First-principles data

Crystal	Symmetry	System	Theory	Remark	Highest Γ-point phonon frequency [1/cm]	observed
indium antimonide (InSb)	F-43m	keeping the GaSb lattice	GGA-PBE	without LO-TO splitting	213	unstrained InSb (zincblende, F-43m): highest zone-centre phonon 179.6 cm⁻¹ (300 K, polarized micro-Raman)